compound  space group  system  functional  remark  calculated VBM–CBM gap [eV]  experiment
LiPb  Fd-3m  -  DFT (PBEsol)  -  0.00  -
Y$_{2}$HfZrO$_{7}$  Cm  -  LAK  -  4.82  -
Sn$_{2}$PbSi$_{5}$  Pm  +3.6% biaxial strain parallel to (001)  LAK  -  0.00  -
CoCuAl4  P4/mmm  on the lattice of IrCuAl4  DFT (PBEsol)  -  0.00  -
Cd$_{2}$AsI  -  freestanding sheet  DFT (PBE)  -  0.29  -
ordered Sn$_{0.75}$Ge$_{0.25}$S$_{2}$  -  freestanding sheet, uniaxial Δa/a$_{0}$ = +3%, with a the shortest lattice vector  HSE06 hybrid DFT  doubtful: the step to a band edge, which was taken from another method's bands, may not hold here  1.98  -
MoSTe  R3m  -  PBE0@PBE  -  1.34  -
rutile germania  -  uniaxial strain ε = -0.8% along [100]  GW (G0W0@PBEsol)  -  3.70  unstrained GeO2 (rutile, P42/mnm): band gap 4.68 eV (10 K, optical absorption)
ordered PbS$_{0.5}$Se$_{0.5}$  R-3m  +0.5% biaxial strain parallel to (0001)  HSE06@PBE  -  0.56  unstrained PbS0.5Se0.5 (alloy, Fm-3m): band gap 0.33 eV (300 K)
Li$_{2}$NbBiO$_{6}$  R-3  -  PBE0@PBE  -  3.69  -
PbGeO$_{2}$  Cmc2$_{1}$  -  GW (G0W0@PBE)  -  1.86  -
BaB$_{2}$S$_{4}$  Cc  -  HSE06@PBE  -  3.61  -
ordered Mg$_{0.25}$Zn$_{0.75}$O  Pmm2  -0.75% biaxial strain parallel to (001)  SCAN  -  1.64  Mg0.25Zn0.75O (alloy, wurtzite, P63mc): band gap 3.8 eV (film, 300 K, optical absorption)
tetragonal Pb₂CuTeO₆  I4/m  biaxial ε∥ = -1%, (001) plane  r²SCAN+rVV10  -  1.04  -
8H-zinc sulphide  -  uniaxial strain ε = +2% along [0001]  r2SCAN meta-GGA  -  2.62  unstrained ZnS (8H, P63mc): band gap 3.83 eV
Hg$_{3}$S$_{2}$Se  Cc  -  HSE06 hybrid DFT  -  0.21  -
GeTiO$_{4}$  P-42$_{1}$m  -1.6% biaxial strain parallel to (001)  DFT (PBE)  -  1.44  -
ordered GaSe$_{0.25}$S$_{0.75}$  P3m1  uniaxial strain ε = -2.4% along [1-100]  HSE06@PBE  -  2.03  -
ordered W$_{0.25}$Mo$_{0.75}$N  P-3m1  +3% biaxial strain parallel to (0001)  optB88-vdW  -  0.00  -
PbF4  I4/mmm  -  HSEsol  -  3.64  -
TaNbS4  P-3m1  -  r²SCAN+D3(BJ)  -  0.00  -
B2 CoFe  -  uniaxial strain ε = +2% along [111]  WC  -  0.00  unstrained CoFe (phase not stated): band gap 0 eV (metallic, no gap)
PdSeS  Pca2$_{1}$  -  HSEsol  -  0.72  PdSeS (PdS2 type): band gap 0.65 eV
YPb$_{2}$BiO$_{6}$  Fm-3m  -  HSEsol  -  3.31  -
HfTe$_{2}$I$_{2}$  -  freestanding sheet  r²SCAN+D3(BJ)  -  1.40  -
β-zirconium monosilicide  -  -2.25% (010) biaxial strain, out-of-plane dimension fixed  DFT (PBE)  -  0.00  unstrained ZrSi (phase not stated): band gap 0 eV (metallic, no gap)
TiVO$_{4}$  I-4m2  starting from the F$_{222}$ structure  SCAN  -  0.00  -
InGaSTe  Fmmm  at 1 GPa  r2SCAN meta-GGA  -  0.00  -
ordered GeS$_{0.25}$Se$_{0.75}$  Pm  -  GW (G0W0@PBE)  -  1.05  GeS0.25Se0.75 (alloy, Pnma): band gap 1.27 eV (nanostructure, diffuse reflectance)
MgZn$_{5}$O$_{6}$  P31m  -  DFT (PBEsol)  -  1.05  -
In$_{3}$Al$_{2}$As$_{3}$Bi$_{2}$  R3m  -  HSE06 hybrid DFT  doubtful: the step to a band edge, which was taken from another method's bands, may not hold here  0.00  -
Pb$_{2}$HfTiO$_{6}$  R3m  -  r²SCAN0  -  5.16  -